At the rVV10 level, Ga3Co2Mn [P4/mmm, No. 123] shows a magnetic moment of 0.39 μ_B/atom.
According to MS2, TiCu2F6 [P-31m, No. 162] has a ΔHf of -2.24 eV per atom.
At the AM05 level, Ca3MgC8 [Immm] (remark: doubtful) shows a hole effective mass (harmonic mean over directions) of 1.382 mₑ.
At the HSE06 level, V2C [R-3m, No. 166] shows a V/N of 10.7 Å^3/atom. Experiment gives V2C (Pbcn) a volume of 10.99 Å³/atom (diffraction).
According to LDA, AlGa2N3 [I-4m2, No. 119] (pressure: 7.5 GPa) has a calculated band gap Eg of 2.89 eV. Experimentally, AlGa2N3 (alloy, P63mc) has a band gap of 4.09 eV (film, photoluminescence peak).
According to HISS, CaNaRb2F6 [Fm-3m, No. 225] has a lowest q = 0 optical phonon frequency ν_opt (minus sign if imaginary) of -147.4 cm-1.
At the PBEsol level, D019 Co3W [P63/mmc, No. 194] (-3% (0001) biaxial strain, out-of-plane dimension fixed) (remark: without LO-TO splitting) shows a highest optical phonon frequency at Γ of 354 cm-1.
At the PBEsol level, SnPbBi2O6 [R-3, No. 148] (remark: doubtful) shows a hole effective mass (harmonic mean over directions) of 1.144 mₑ.
According to PET-OMat-S (machine-learned potential), Al6BSb7 [R3m, No. 160] has a lowest q = 0 optical phonon frequency ν_opt (minus sign if imaginary) of 28.83 cm-1.
At the PBEsol level, In2Ba [P6/mmm, No. 191] shows a mass density of 5.887 g/cc, a mean NN distance of 3.136 Å, an a of 4.882 Å, a c-axis lattice parameter of 5.015 Å and a mean In-site bond distance (CN = 3) of 2.818 Å.
According to PET-OMAD-S (machine-learned potential), GaAgGeS4 [I-4, No. 82] has an incompressibility of 39 GPa.
According to r2SCAN, ordered CoPSe0.75S0.25 [R3, No. 146] has a mass density of 6.133 g/cc, a mean NN distance of 2.249 Å, an a of 7.828 Å, a c-axis lattice parameter of 9.622 Å, an average distance from Se to its 4 nearest neighbors of 2.347 Å and an average distance from S to its 4 nearest neighbors of 2.296 Å.
According to PET-MAD-S 1.6 (machine-learned potential), CaHOAt [C2/m, No. 12] has an incompressibility of 24 GPa.
At the optB88-vdW level, Y2SiSe [R-3m] shows a ΔHf of -1.41 eV per atom.
At the BEEF-vdW level, AlCuLa4 [P4/mmm, No. 123] shows a ΔHf of -0.15 eV per atom.
At the HSE06 level, Hf3N [R-3c, No. 167] shows a ΔHf of -0.98 eV per atom.
At the WC level, ZnPt2Fe [P4/mmm, No. 123] shows a magnetic moment of 0.88 μ_B/atom.
At the HSE06 level, Mg2Ba2As2O [I4/mmm, No. 139] shows a Debye temperature ΘD from the average sound velocity of 295.4 K.
At the HSE06 level, Cs3TlF4 [R3m] (+2% biaxial strain in the (0001) plane) (remark: without LO-TO splitting) shows a highest optical phonon frequency at Γ of 202 cm-1.
According to HSE06, GaNiV4 [Cmmm, No. 65] has a V/N of 13.0 Å^3/atom.
According to HSE06, Zn2Mg3PbSe6 [Cm, No. 8] has a V/N of 25.0 Å^3/atom.
At the r2SCAN level, Co3RuY2 [R-3m, No. 166] (using the Sc2RuCo3 cell parameters) shows a DOS within ~0.2 eV of EF of 0.858 states/eV per atom, a DOS spin polarization near EF of -32.79 % and a largest on-site spin moment of 1.450 μ_B.
According to PET-OMAD-S (machine-learned potential), Al2SiSe [I-42d, No. 122] has an elastic stiffness coefficient c44 of 38.37 GPa, a Poisson's ratio from the Hill-averaged bulk and shear moduli of 0.285, a vL (polycrystal) of 5.987 km s⁻¹, a polycrystalline transverse sound velocity of 3.283 km s⁻¹ and a Debye temperature ΘD from the average sound velocity of 381.7 K.
According to LDA, Ni3Ba [R-3m, No. 166] (ε_[0001] = -2%, uniaxial) has a DOS within ~0.2 eV of EF of 0.835 states/eV per atom, an avg. Fermi velocity vF of 2.907 10⁵ m/s, a strain energy per atom of 3.367 meV per atom and a σ (uniaxial, tension positive) of -2.781 GPa.